First-principles data

We ran DFT (r2SCAN) on LuAuAl (P-62m) and found that its N(EF) including spin-orbit coupling is 0.46 per eV per atom. We ran DFT (r2SCAN) on Ru2Al3 (I4/mmm) and found that its real part ε1 of the complex permittivity for 633 nm light is 9.3 and its Im(ε) at 633 nm is 13. When HfNbRu2 (Fm-3m) is calculated with DFT (r2SCAN), the total magnetic moment per atom is 0.07 Bohr magnetons per atom. When CoS (P4/nmm) is calculated with r²SCAN+rVV10, the average partial charge on cobalt by Bader partitioning is 0.55 e and the average partial charge on sulfur by Bader partitioning is -0.55 e. We ran DFT (r2SCAN) on Cu2Al (P-3m1) and found that its ε″ (interband, 0.5 eV) is 31, its ε″ (interband, 0.75 eV) is 15, its ε″ (interband, 1 eV) is 6.8, its ε″ (interband, 1.25 eV) is 3.6, its ε″ (interband, 1.5 eV) is 3.3 and its ε″ (interband, 2 eV) is 9.3. When Ca2Pt3Al9 (C2/c) is calculated with DFT (r2SCAN), the Vzz at the Ca nucleus is 0.18 ×10²¹ V/m², the Ca-site field-gradient asymmetry parameter is 0.71, the unsigned quadrupole coupling constant (QCC) of Ca is 0.174 MHz and the highest Ca NQR frequency is 0.035 MHz. We ran DFT (r2SCAN) on SrMg2In (Cmcm) and found that its average partial charge on strontium by Bader partitioning is 1.30 e, its average partial charge on magnesium by Bader partitioning is 0.71 e and its average partial charge on indium by Bader partitioning is -2.72 e. We ran DFT (r2SCAN) on Pd4AuSn (C2/m) and found that its ρλ along the worst axis is 13.7 ×10⁻¹⁶ Ω m². When CsNaTiS3 (C2/c) is calculated with DFT (r2SCAN), the r2SCAN Eg w/o SOC is 1.60 eV. When Sc5ZrGa6 (Cmmm) is calculated with DFT (r2SCAN), the density of states at the Fermi energy is 0.52 per eV per atom. Measurements on NiGa2S4 (P-3m1) find a band gap of 1.6 eV (0 K, indirect absorption edge against temperature). We ran DFT (r2SCAN) on NiGa2S4 (C2) and found that its theoretical VBM–CBM gap is 0.72 eV. When ScPdZnIn (F-43m) is calculated with DFT (r2SCAN), the mean Bader atomic volume of scandium is 11.2 Å³, the mean Bader atomic volume of palladium is 22.1 Å³, the mean Bader atomic volume of zinc is 17.1 Å³ and the mean Bader atomic volume of indium is 19.7 Å³. When Li3CeSb2 (P-3m1) is calculated with DFT (r2SCAN), the bandgap pressure coefficient αP is -89.5 meV/GPa, the theoretical derivative of the band gap with respect to ln V is 3.87 eV, the theoretical direct-gap volume deformation potential aV is 3.82 eV, the relative change in magnetic moment per unit volumetric strain, (dM/M)/(dV/V) is 0.17 and the incompressibility K is 43.2 GPa. We ran DFT (r2SCAN) on HfTiB3 (Cmcm) and found that its Vzz at the Hf nucleus is 8.97 ×10²¹ V/m², its Hf-site field-gradient asymmetry parameter is 0.54, its unsigned quadrupole coupling constant (QCC) of Hf is 731 MHz, its highest Hf NQR frequency is 152 MHz, its Vzz at the Ti nucleus is 2.47 ×10²¹ V/m² and its Ti-site field-gradient asymmetry parameter is 0.33. When pseudo-hollandite TlCr5S8 is calculated with DFT (r2SCAN), the bulk modulus is 63 GPa. We ran r²SCAN + SOC on Sr3ZnTa2O9 (P-3m1) and found that its spin splitting of the valence band is 0.00 meV, its coefficient α of the SOC-induced valence-band spin splitting is 0.00 eV Å, its split-off gap in the conduction band is 0.34 eV, its spin-orbit-induced spin splitting in the conduction band is 0.00 meV and its k-linear conduction-band spin-splitting coefficient is 0.00 eV Å. We ran r²SCAN + SOC on MgSnTe2 (P3m1) and found that its SOC-corrected r2SCAN band gap is 1.38 eV. When Y2CoIr3P4 (P-4m2) is calculated with DFT (r2SCAN), the elastic tensor component C11 is 248 GPa, the elastic tensor component C12 is 149 GPa, the elastic tensor component C13 is 136 GPa, the elastic tensor component C33 is 309 GPa, the elastic tensor component C44 is 72.6 GPa and the elastic tensor component C66 is 54.4 GPa. When CaMg3Cu (Cmmm) is calculated with DFT (r2SCAN), the cell volume per atom is 23.0 Å^3/atom. We ran r²SCAN+rVV10 on Na3Li2TlI6 (C2/m) and found that its cell volume per atom is 32.7 Å^3/atom. We ran DFT (r2SCAN) on Fe4Ni15Sn (P4/mmm) and found that its magnetisation μ0M is 1.15 T and its DOS spin polarization at EF is -51 %. We ran r²SCAN+rVV10 shifted to the HSE06 gap on C3H8AgN5O2 (P21) and found that its long-wavelength index of refraction is 1.79, its ε∞ is 3.19, its real part of the complex refractive index at 589 nm is 1.84, its birefringence Δn at long wavelengths is 0.276, its birefringence at a wavelength of 589 nm is 0.315 and its Abbe coefficient is 19. When YMoN3 (P21/m) is calculated with DFT (r2SCAN), the number of electrons in occupied 4d states per Y atom is 1.3, the DOS-weighted average of E − E_VBM over occupied Y 4d states is -3.01 eV, the number of electrons in occupied 4d states per Mo atom is 3.7, the DOS-weighted average of E − E_VBM over occupied Mo 4d states is -4.12 eV, the number of electrons in occupied 2p states per N atom is 4.0 and the DOS-weighted average of E − E_VBM over occupied N 2p states is -2.68 eV. When Ca4MgSn3 (I4/mcm) is calculated with DFT (r2SCAN), the volume-normalized absorption cross section of a small nanosphere in water (400–700 nm) is 14 μm²/μm³ and the volume-normalized absorption cross section of a small nanosphere in water (700–1350 nm) is 5.8 μm²/μm³. When Ca3Zn4Al2 (C2/m) is calculated with DFT (r2SCAN), the Ca 3d PDOS at EF (states/eV/Ca atom) is 0.47, the Zn 3d PDOS at EF (states/eV/Zn atom) is 0.008 and the Al 3p PDOS at EF (states/eV/Al atom) is 0.58. We ran DFT (r2SCAN) on Li3PaSe4 (P2/c) and found that its conduction-band effective mass is 23.00 mₑ. We ran DFT (r2SCAN) on CaLaPuN3 (P21/m) and found that its effective valence band density of states (300 K) is 6.9e+19 cm^-3, its spacing between the uppermost valence band and the next one of like spin is 0.00 eV and its magnitude of the VBM offset between spin channels is 0.96 eV. When FeAs2 (Pnnm) is calculated with DFT (r2SCAN), the conduction-band effective mass along a is 1.1 mₑ, the electron effective mass along the c axis is 1.1 mₑ and the effective mass of electrons along the crystallographic b axis is 3.0 mₑ. When MgCrB4 (I-4m2) is calculated with DFT (r2SCAN), the total magnetic moment per atom is 0.00 Bohr magnetons per atom. We ran DFT (r2SCAN) on Ti2Ir3Sn2 (R3m) and found that its total magnetic moment per atom is 0.14 Bohr magnetons per atom. When TiZnAl6 (P4/mmm) is calculated with DFT (r2SCAN), the density of states at the Fermi energy is 0.40 per eV per atom. When Cu2(OH)3Cl (P21/m) is calculated with r²SCAN+rVV10, the effective mass of electrons along the crystallographic b axis is 1.8 mₑ and the [101]-direction electron mass is 14 mₑ.